Ti3TaAl2C2 in P3m1, no. 156; r²SCAN; N(E) within ~0.2 eV of EF: 0.344 states/eV per atom
ScBr2I in C2/m, no. 12, +2.4% (001) biaxial strain, out-of-plane dimension fixed; r²SCAN+D3(BJ); computed Eg: 2.8 eV
Mg4Pb4Te3SSe4 in P1, no. 1; GGA-PBEsol; average volume per atom: 26 A^3/atom
Ga5N2P2As in Imm2, no. 44, uniaxial strain ∥ [010]: +2%; HSE; computed Eg: 1.3 eV
Li4TiS4 in I-42m; GGA-PBEsol; density ρ: 1.887 g cm⁻³; mean distance to the closest neighbouring atom: 2.342 Å; a: 5.830 Å; c: 10.56 Å; mean Ti-site bond distance (CN = 4): 2.240 Å
NaIn4I5 in R-3m, +3.6% biaxial strain in the (0001) plane; HSE; computed Eg: 2.1 eV
wurtzite-stannite Cu2CdSiS4, +1.5% (010) biaxial strain, out-of-plane dimension fixed; GGA-PBEsol; computed direct gap Eg,dir: 0.907 eV; vs measured: unstrained Cu2CdSiS4 (Pmn21): optical gap = 2.52 eV (at an unstated temperature, by diffuse reflectance spectroscopy)
KCaPO4 in P21/c; GGA-PBEsol; softest optical mode frequency at q = 0 (negative if unstable): 36.69 1/cm; mean high-frequency relative permittivity: 2.437; direction-averaged n(0): 1.561